Computed values

formula & symmetry & case & functional & computed band gap Eg [eV] & experimental value \\
\hline
B4 Mn1 Nb1 Ta1 & Imm2 & - & PBEsol+DMFT & 0.00 & - \\
Fe5 Rh1 & C2/m & (1 0 0)-oriented surface, slab thickness = 17.2 Å & r2SCAN+rVV10 & 0.00 & - \\
Cu1 Ni1 P2 Sr2 & P-6m2 & (11-20)-oriented surface, slab thickness = 5.9 Å & AM05 & 0.00 & - \\
Y5SiSe5 & C2/m & (010) surface, 8.5 Å film & HISS & 0.00 & - \\
ordered HfS0.5Se1.5 & P2/m & 2D sheet, 2 ML & HISS+SOC & 1.44 & bulk HfS0.5Se1.5 (alloy, P-3m1): band gap = 1.35 eV (300 K, optical absorption edge) \\
Ba2 S2 Se2 Ta1 & I4/mmm & (1 0 0)-oriented surface, slab thickness = 4.8 Å & HSEsol & 0.00 & - \\
H4 K2 Pt1 & P4_2/mnm & (1 0 0)-oriented surface, slab thickness = 11.1 Å & hybrid DFT (HSE06) & 4.14 & - \\
Hf2 N1 Zn1 & R-3m & - & DFT-PBEsol & 0.00 & - \\
K1 Na1 Rb1 Sb1 & F-43m & (1 1 0)-oriented surface, slab thickness = 8.6 Å & HISS & 0.79 & - \\
Ag2 Eu1 Si2 & Fmmm & - & PBEsol+SOC & 0.00 & - \\
Pt4Cu & I4/m & - & r2SCAN+rVV10 & 0.00 & - \\
Co5 Ga6 Ni1 & Cmmm & (0 1 0)-oriented surface, slab thickness = 12.0 Å & HISS & 0.00 & - \\